Computed values

crystal	space group	system	experiment	method	remark	result
monoclinic InB$_{3}$N$_{2}$P$_{2}$	P2$_{1}$/m	-	-	r²SCAN+D3(BJ)	-	a-axis lattice constant 5.532 angstrom; b-axis lattice constant 3.050 angstrom; unit cell dimension c 13.22 angstrom; crystal density 3.557 g cm⁻³; mean nearest-neighbor separation 1.722 angstrom; angle between the a and c axes of the conventional cell 96.84 deg
rhombohedral InGaO$_{3}$ (indium gallium oxide)	R3c	Ge on the Ga site, 1 in 8	-	PBEsol	-	energy of substitution 1.43 eV
monoclinic SnGeSiN$_{4}$	P2$_{1}$/m	neutral Ge vacancy, 28-atom cell, from the pure elements	-	PET-OMat-S+D3(BJ) (machine-learned potential)	-	formation enthalpy 9.07 eV
monoclinic Li$_{3}$Cl$_{2}$Br	C2/m	Se on the Br site, 1 in 5	-	PBEsol	doubtful: it relaxed to a cell whose proportions differ from the given one's by over 8%	total spin moment m$_{s}$ of the cell 1 Bohr magnetons; largest single-site spin moment (m$_{max}$) 0.308 Bohr magnetons
orthorhombic Ag-Cu-Sn compound Ag$_{3}$Cu$_{3}$Sn$_{2}$	Pmm2	In on the Sn site (site 2 of 2), 25% In	-	PBE	doubtful	DOS near E$_{F}$ (about ±0.4 eV) 0.261 states/eV per atom
hexagonal WZrS$_{2}$Te$_{2}$	P-6m2	Sb on the Te site, 1 in 8	-	r²SCAN+rVV10	doubtful	DOS near E$_{F}$ (about ±0.4 eV) 0.473 states/eV per atom
TiOBr	Pmmn	-	volume = 18.77 Å³/atom (diffraction)	rev-vdW-DF2	-	average volume per atom 17.9 A^3/atom
trigonal CaZn$_{2}$Sb$_{2}$ (calcium zinc antimonide)	P-3m1	Te on the Sb site, 1 in 12	-	vdW-DF-cx	doubtful: it includes the strain energy of another functional's geometry	energy of substitution 0.03 eV
brookite TiO$_{2}$(010)	Pbca	9.3 Å film	TiO2 (phase not stated): electron affinity = 4.2 eV (approximate, solar cell photoanode)	PBEsol	-	E$_{vac}$ − E$_{CBM}$ 5.35 eV
orthorhombic TiSiO$_{4}$(010)	Cmmm	6.4 Å film	-	PBE	-	E$_{surf}$ 0.67 J m⁻²
orthorhombic Ta$_{5}$Ge$_{3}$ (tantalum germanide)	Fmmm	neutral Ta vacancy (4-fold site), 32-atom cell	-	r2SCAN	-	average outward movement of the atoms coordinating the defect site -0.250 angstrom; maximum change in position of a host atom 0.252 angstrom
orthorhombic ordered In$_{0.5}$Al$_{0.5}$N(100)	Pna2$_{1}$	14.3 Å film	-	HSE06@PBE	-	E$_{vac}$ − E$_{CBM}$ 4.01 eV